How well do first-principles methods describe MoSeCl3 (C2/c)?

Volume: calculated: PBE 28.88 Å³/atom; r2SCAN+U+rVV10 24.73 Å³/atom; r2SCAN+rVV10 24.24 Å³/atom | experiment: 24.53 Å³/atom (293 K, diffraction)